Calculations on CdZn7P16 (space group Pc) with G0W0@r2SCAN yield a one-shot GW band gap of 2.10 eV.
With revTPSS, we obtain for TiRu3Al2 (space group P-3m1) a formation energy per atom of -0.71 eV atom⁻¹.
Calculations on AlP (aluminum phosphide) (space group P-3m1) with HSE yield a calculated E_gap of 1.39 eV. Experiment gives AlP (F-43m) a band gap of 2.45 eV (300 K, indirect).
With r2SCAN+rVV10, we obtain for the (10-18) surface of Sc4AlZrN4 (space group P63/mmc) a work function Φ of 3.20 eV.
Calculations on W9PoO30 (space group P1) with r2SCAN+U yield a density ρ of 7.38 g/cm3 and a ΔE vs. competing phases of 38 meV per atom.
Calculations on Os2SiS3 (space group P-1) with r2SCAN+rVV10 yield a total magnetic moment per atom of 0.00 μ_B/atom.
With the study of a defect in HSE06 (with r2SCAN's lattice and size correction), we obtain for a F_O center in monoclinic lanthanum vanadate a HSE06 acceptor ionisation energy of the defect, measured from the top of the valence band of 3.75 eV, a HSE06 ionization energy of the deepest defect level, measured from the nearer band edge of 2.22 eV and a HSE06 donor transition level of the dopant below the conduction-band minimum of 2.22 eV.
With HSE, we obtain for K4CaF6 (space group R-3c) a calculated lowest direct bandgap of 8.40 eV.
With HSE, we obtain for Hf3N4 (hafnium(IV) nitride) (space group Imma) a calculated E_gap of 1.88 eV. Experiment gives Hf3N4 (I-43d) a band gap of 1.8 eV (at an unstated temperature, by x-ray absorption and emission).
With the study of adsorption in HSE06 (starting from r2SCAN+rVV10's structures), we obtain for a (010)-oriented NiPdP4 surface (space group P21/c) a ΔE_ads(CO) at the HSE06 level of -0.30 eV.
With r²SCAN, we obtain for In2SnO4 (space group Fd-3m) a K0 of 132 GPa.
Calculations on a (010)-oriented Li3Mg2Al7Sb4Te8 surface (space group P1) with r2SCAN+rVV10 yield an E_surf of 0.30 J/m2.
With r²SCAN, we obtain for Mg2ZrRh2 (space group I4/mmm) a total magnetic moment per atom of 0.00 μ_B/atom.
With r²SCAN, we obtain for Sr7MgBe13As14 (space group P3) a density ρ of 4.37 g/cm3, a ΔE vs. competing phases of 28 meV per atom and an atomization energy per atom of 3.71 eV atom⁻¹.
Calculations on Ca2ZrSnN4 (space group P2/c) with r2SCAN+D3 yield a density ρ of 5.49 g/cm3 and a ΔE vs. competing phases of 51 meV per atom.
With r2SCAN+rVV10, we obtain for a V_Te^{0} center in LiMg4SbTe3 (space group R3m) a vacancy-induced change in total magnetic moment of 0.00 μB.
Calculations on ZrN (zirconium nitride) (space group P63/mmc) with LDA yield a mean atomic volume of 11.6 Å³ per atom. Experiment gives ZrN (Fm-3m) a volume of 11.99 Å³/atom (diffraction).
With r²SCAN, we obtain for CsRbTe2O2F10 (space group P1) a self-trapping energy of the electron polaron of 1.48 eV and a depth of the electron polaron state below the conduction band minimum of 3.43 eV.
With r2SCAN+rVV10, we obtain for LiGeSi2As3 (space group P63/m) a rigidity modulus of 10 GPa and a Young's modulus E of 27 GPa.
With GGA-PBEsol, we obtain for Bi2Zr5O13 (space group P21/c) a calculated lowest direct bandgap of 2.52 eV.
With r2SCAN+D4, we obtain for BiGeTeSeI (space group R3m) a density ρ of 6.42 g/cm3.
Calculations on KGdI4 (space group P2/m) with PBEsol ΔSCF, scaled to measurement yield an estimated E_abs (Ce³⁺, lowest 4f→5d) of 3.15 eV.
With r²SCAN, we obtain for Fe3GaB4 (space group Pmmm) a formation energy per atom of -0.08 eV atom⁻¹.
Calculations on BiCuF8 (space group P-1) with HSE06+D3 yield a mean atomic volume of 14.8 Å³ per atom.